Computed values

Compound	Space group	System	Method	Remark	Volume [Å³ per atom]	expt.
Nd5Co2As	I4/mcm	-	GGA-PBE	-	25.0	-
lanthanum gallium oxide (LaGaO<sub>3</sub>)	P6<sub>3</sub>/mmc	-	SevenNet-l3i5 (machine-learned potential)	-	14.4	LaGaO3 (Pnma): volume 11.74 Å³/atom (diffraction)
FeCoPdNi	Pmmm	-	GGA-PBEsol	-	11.8	-
Heusler AuCuZn2	Fm-3m	-	PET-MAD-S 1.6 (machine-learned potential)	-	14.1	volume 14.38 Å³/atom (diffraction)
Ge<sub>13</sub>Si	R3m	biaxial ε<sub>∥</sub> = +1.5%, (10-10) plane	Tersoff (force field)	-	22.9	-
TaNbC<sub>2</sub>	P-6m2	biaxial ε<sub>∥</sub> = -2.4%, (11-20) plane	PET-OMat-S (machine-learned potential)	-	11.4	-
Sr<sub>2</sub>MnOsO<sub>6</sub>	P4/mmm	-	GGA-PBE	-	12.2	-
HfMoN<sub>2</sub>	Pnnm	+1% uniaxial deformation along [010]	GGA-PBEsol	-	10.8	-
GaAs	P63/mmc	-	GFN1-xTB (tight binding)	-	19.8	GaAs (F-43m): volume 22.59 Å³/atom (diffraction)
CaPbTi<sub>2</sub>O<sub>6</sub>	P4/mmm	-	GGA-PBE	-	12.1	-
MoV	Cmmm	-	GGA-PBE	-	14.6	-
BaPbTi<sub>2</sub>O<sub>6</sub>	Pmm2	+2% uniaxial deformation along [001]	SevenNet-0 (machine-learned potential)	doubtful: it relaxed to a cell whose proportions differ from the given one's by over 8%	14.3	-
wurtzite cadmium(II) telluride	-	+1.5% uniaxial deformation along [1-100]	GGA-PBEsol	-	34.0	unstrained CdTe (F-43m): volume 34.01 Å³/atom (diffraction)
HfSnS4	Cmmm	-0.75% uniaxial strain along [100]	GGA-PBEsol	-	22.4	-
Li<sub>4</sub>Au<sub>2</sub>SnPb	R3m	-	PET-OMAD-S (machine-learned potential)	-	17.3	-
YRu<sub>2</sub>P<sub>2</sub>	I4/mmm	-2% uniaxial deformation along [001]	GGA-PBEsol	-	15.1	-
InGaO<sub>3</sub>	R-3	biaxial ε<sub>∥</sub> = +2.4%, (0001) plane	PET-OMAD-S+D3(BJ) (machine-learned potential)	-	11.3	unstrained InGaO3 (P63/mmc): volume 11.42 Å³/atom (diffraction)
MgZnTe<sub>2</sub>	R3m	-	MACE-MPA-0 (machine-learned potential)	-	32.2	-
GeSiO<sub>4</sub>	Cmmm	at a pressure of 6 GPa	r²SCAN	-	8.4	-
Nd2CuS4	I4/mmm	-	GGA-PBEsol	-	20.1	-
rutile TiO2	P42/mnm	+3% biaxial strain in the (001) plane	Buckingham (force field)	-	10.5	unstrained TiO2 (P42/mnm): volume 10.38 Å³/atom (diffraction)
NaPb	P4/mmm	-	RPBE	-	30.5	NaPb (I41/acd): volume 31.04 Å³/atom (diffraction)
Nb<sub>4</sub>Hf<sub>4</sub>CN<sub>7</sub>	Amm2	at a pressure of 5 GPa	SevenNet-l3i5 (machine-learned potential)	-	11.2	-
K<sub>5</sub>Mn<sub>3</sub>O<sub>6</sub>	I-42d	-	PBE+U	-	19.3	-